We ran revPBE+D3 on tetragonal ordered ZnS$_{0.5}$Se$_{0.5}$ (#115) (+1.6% equibiaxial strain in (110)) and found that its calculated electronic band gap is 1.87 eV.
When trigonal ScCu$_{2}$GaO$_{4}$ (#164) is calculated with r²SCAN, the C33 is 450.2 GPa, the C44 is 25.69 GPa, the ν$_{H}$ is 0.347, the longitudinal acoustic velocity (polycrystalline average) is 6.551 km/s, the v$_{t}$ (polycrystal) is 3.173 km/s and the Debye temperature derived from elastic moduli is 466.2 K.
When Ga2TeSe (P-3m1) (P-3m1 order with 15% unlike pairs) is calculated with SevenNet-l3i5+D3(BJ) (machine-learned potential), the maximum phonon frequency at Γ (simulation cell) is 264.4 cm⁻¹ and the E$_{rel}$ (reference: P$\bar{6}$m2 ordering, 30% unlike pairs) is -3.056 meV atom⁻¹.
We ran GW (G0W0 from PBE) on B1 rubidium chloride (-1.5% equibiaxial strain in (001)) and found that its calculated minimum direct band gap is 7.813 eV. Measurements on unstrained RbCl (NaCl type, Fm-3m) find a band gap of 8.2 eV.
When cubic cupric selenide (#216) is calculated with r²SCAN, the C44 is 18.99 GPa, the ν$_{H}$ is 0.427, the longitudinal acoustic velocity (polycrystalline average) is 3.993 km/s, the v$_{t}$ (polycrystal) is 1.426 km/s and the Debye temperature derived from elastic moduli is 177.3 K.
When hexagonal ordered W$_{0.6}$Mo$_{0.4}$N (#187) is calculated with PET-MAD-S 1.6 (machine-learned potential) (remark: without LO-TO splitting), the maximum zone-center phonon frequency (no LO-TO splitting) is 531 cm⁻¹.
We ran GGA-PBEsol on tetragonal TiHfCN (#123) (+2% biaxial strain parallel to (001), zero out-of-plane strain) and found that its lowest optical phonon frequency at Γ (imaginary shown as negative) is 215.2 cm⁻¹.
When orthorhombic aluminum orthoniobate (#65) (+2.4% biaxial strain parallel to (010), zero out-of-plane strain) is calculated with HSE06@PBE, the calculated minimum direct band gap is 3.425 eV.
We ran GGA-PBE on wurtzite CdO (P63mc) and found that its bulk modulus B is 89 GPa. Experiment gives CdO (halite, Fm-3m) a bulk modulus of 148 GPa (static compression).
We ran optB88-vdW on orthorhombic BiCoO$_{2}$S (#25) (external pressure of 4.5 GPa) and found that its highest spin moment of any atom is 1.589 Bohr magnetons.
When cubic InB$_{3}$N$_{4}$ (#215) is calculated with PET-MAD-S 1.6 (machine-learned potential), the formation energy is -0.30 eV per atom.
When monoclinic Ti$_{3}$SiO$_{8}$ (#12) is calculated with rigid-ion Morse (force field), the mean atomic volume is 9.9 Å³/atom.
When AuAlF4 (Cmmm) is calculated with MS2 (remark: doubtful), the hole effective mass m$_{h}$* harmonically averaged over directions is 1.720 mₑ.
We ran GFN1-xTB (tight binding) on trigonal ordered WSe$_{1.75}$Te$_{0.25}$ (#156) (-1.2% equibiaxial strain in (0001)) and found that its lowest optical phonon frequency at Γ (imaginary shown as negative) is 17.20 cm⁻¹.
We ran SevenNet-l3i5 (machine-learned potential) on monoclinic HfZrTi$_{2}$Si$_{4}$ (#6) (+3% biaxial strain parallel to (010), zero out-of-plane strain) and found that its ΔE vs. the undeformed cell is 27.64 meV atom⁻¹ and its average of the two in-plane principal stresses (tension taken as positive) is 8.401 GPa.
When orthorhombic TiPdSi$_{2}$ (#47) is calculated with PET-OMat-S (machine-learned potential), the modulus of rigidity (Hill average) is 19.97 GPa, the polycrystalline Young's modulus (Hill) is 57.26 GPa, the ν$_{H}$ is 0.433, the longitudinal acoustic velocity (polycrystalline average) is 5.265 km/s, the v$_{t}$ (polycrystal) is 1.806 km/s and the Debye temperature derived from elastic moduli is 252.1 K.
When orthorhombic ordered Nb$_{0.5}$Ta$_{0.5}$ (#65) is calculated with GGA-PBE, the near-Fermi-level density of states (DOS, window half-width ≈ 0.2 eV) is 1.442 states/eV per atom and the average Fermi velocity is 5.180 10⁵ m/s.
We ran r²SCAN on trigonal GeGa$_{2}$Sb$_{2}$S$_{7}$ (#156) and found that its calculated electronic band gap is 0.52 eV.
We ran LDA on tetragonal CrWFe$_{2}$Ga$_{4}$Ge$_{4}$ (#121) and found that its near-Fermi-level density of states (DOS, window half-width ≈ 0.4 eV) is 0.634 states/eV per atom, its near-E$_{F}$ spin polarization is -20.19 % and its highest spin moment of any atom is 1.645 Bohr magnetons.
When rhombohedral Mg$_{3}$ScGaO$_{6}$ (#160) is calculated with SevenNet-l3i5 (machine-learned potential), the modulus of rigidity (Hill average) is 57.16 GPa, the polycrystalline Young's modulus (Hill) is 150.4 GPa, the C11 is 218.2 GPa, the C12 is 114.0 GPa, the C13 is 86.33 GPa and the C33 is 218.5 GPa.
We ran GGA-PBEsol on tetragonal NaMnAs (#129) and found that its calculated minimum direct band gap is 0.361 eV.
When orthorhombic TaMoCo$_{2}$ (#65) is calculated with AM05, the calculated electronic band gap is 0.00 eV.
When Pb2HfGeN4 (Cm) (+2% uniaxial strain along [100]) is calculated with MACE-MPA-0 (machine-learned potential), the mean atomic volume is 17.1 Å³/atom.
We ran GGA-PBE on LaMnO3 (Pm-3m) and found that its net spin moment is 0.73 μB per atom.
When monoclinic PbCd$_{2}$S$_{3}$ (#9) (Cc atomic arrangement) is calculated with MACE-MPA-0 (machine-learned potential), the bulk modulus B is 34 GPa.
When tetragonal ordered AlP$_{0.5}$As$_{0.5}$ (#115) is calculated with GGA-PBEsol, the unit-cell edge length a is 3.942 Å, the c-axis length is 5.575 Å, the D$_{calc}$ is 3.064 g cm⁻³ and the average nearest-neighbor distance is 2.400 Å.
When cubic La$_{3}$Au$_{3}$As$_{4}$ (#220) is calculated with MACE-MPA-0 (machine-learned potential), the lowest optical phonon frequency at Γ (imaginary shown as negative) is 30.99 cm⁻¹.
We ran LDA on wurtzite aluminium nitride (#186) (remark: without LO-TO splitting) and found that its maximum zone-center phonon frequency (no LO-TO splitting) is 730 cm⁻¹. In experiments on AlN (F-43m), the highest zone-centre phonon is 646 cm⁻¹ (film, infrared spectroscopic ellipsometry).
We ran r²SCAN on cubic Hf2SrBaO6 (Fm-3m) (biaxial ε_∥ = -1.2%, (001) plane) and found that its average of the two in-plane principal stresses (tension taken as positive) is -5.224 GPa.
We ran GGA-PBE on tetragonal FePt$_{2}$Ni$_{9}$ (#123) (-1% axial strain in the [001] direction) and found that its unit-cell edge length a is 3.635 Å, its c-axis length is 10.73 Å, its D$_{calc}$ is 11.41 g cm⁻³, its average nearest-neighbor distance is 2.525 Å, its shortest bond length from Ni to its first coordination sphere is 2.482 Å and its longest Ni bond length in the first coordination shell is 2.602 Å.
When hexagonal LaYH$_{6}$O$_{6}$ (#174) (+2.4% equibiaxial strain in (0001)) is calculated with GGA-PBE, the hole effective mass m$_{h}$* harmonically averaged over directions is 1.065 mₑ.
We ran LDA on CdZn3S2Se2 (P3m1) (-3.6% biaxial strain in the (0001) plane) (remark: doubtful: the gap is so narrow that the bands may be inverted) and found that its effective mass of electrons is 0.08 mₑ.